crystal, symmetry, case, experiment, functional, volume per atom [Å^3/atom]
In, Pm-3m, -, In (I4/mmm): volume = 25.49 Å³/atom (diffraction), r2SCAN meta-GGA, 27.7
Sn2TiS3Se3, P3m1, -1.6% biaxial strain in the (0001) plane, -, rev-vdW-DF2, 22.8
Ba2ZrS4, I4/mmm, +0.5% biaxial strain in the (001) plane, -, DFT-LDA, 26.7
NiTiSi2, P4/mmm, -, -, BLYP, 13.6
rock-salt ZnO, Fm-3m, -, "ZnO (P63mc): volume = 11.90 Å³/atom (293 K, diffraction)", optB88-vdW, 10.2
SnSi7Ge8, P-4m2, -, -, PW91, 23.0
Zn2SnGeO6, R3, +1% biaxial strain in the (0001) plane, -, DFT (PBE), 11.2
SnNi2Au, Fm-3m, -, -, DFT (PBE), 14.9
MoW, Cmmm, -, -, revPBE, 16.2
geikielite (TiMgO3), R-3, -, volume = 10.25 Å³/atom (diffraction), r2SCAN meta-GGA, 10.2
SnCdO2, P4mm, -, -, rev-vdW-DF2, 17.4
NbTaLi2Se6, R3, -, -, DFT (PBEsol), 21.5
AlGa3N4, P-43m, -0.5% uniaxial strain along [111], -, GFN1-xTB (tight binding), 12.7
Ag10YK, P6/mmm, -, -, PET-OMAD-S (machine-learned potential), 20.2
MoW2O9, Cmmm, +2% biaxial strain in the (010) plane, -, PET-OMat-S (machine-learned potential), 16.0
Na2SiO3, Cmc2_1, +1.2% biaxial strain in the (010) plane, unstrained Na2SiO3 (Cmc21): volume = 12.58 Å³/atom (diffraction), DFT (PBEsol), 13.1
fcc Al, -, -, volume = 16.60 Å³/atom (diffraction), EAM (force field), 16.6
PbZn2PAs, P4mm, -, -, PET-OMat-S (machine-learned potential), 24.2
AlMn3, I4/mmm, +2% biaxial strain in the (001) plane, -, PET-OMat-S (machine-learned potential), 12.5
NbTaY2O8, C2, -, -, PW91, 12.5
rock-salt LiBr, Fm-3m, -, volume = 20.81 Å³/atom (diffraction), WC, 20.2
CoGe, Pm-3m, -, -, DFT (PBE), 12.8
2H-InCuO2, P6_3/mmc, -1.2% biaxial strain in the (0001) plane, unstrained InCuO2 (R-3m): volume = 13.60 Å³/atom (diffraction), DFT (PBEsol), 13.4
stannite HgCu2GeS4, -, +2.25% uniaxial strain along [110], unstrained HgCu2GeS4 (I-42m): volume = 19.84 Å³/atom (diffraction), DFT (PBEsol), 19.6
Cu2WO4, Fd-3m, -, Cu2WO4 (P1): volume = 12.58 Å³/atom (diffraction), DFT (PBEsol), 11.3
GaCuS2, P4/mmm, -, GaCuS2 (I-42d): volume = 18.75 Å³/atom (diffraction), PET-OMat-S (machine-learned potential), 16.0
Hf5C2N3, R-3m, -2.4% biaxial strain in the (0001) plane, -, DFT (PBE), 11.6
VWS2Te2, P-6m2, -, -, PBE+D3(BJ), 20.1
NbScBa2O6, P4/mmm, -, -, SCAN, 14.1
GaIn2Sb3, Pm, -1.5% uniaxial strain along [001], -, DFT (PBE), 34.0
Ti2NbTa2C5, R3m, -1% biaxial strain in the (0001) plane, -, PET-MAD-S 1.6 (machine-learned potential), 10.7
SnCu2Ir, R3m, at 2.5 GPa, -, r2SCAN meta-GGA, 14.2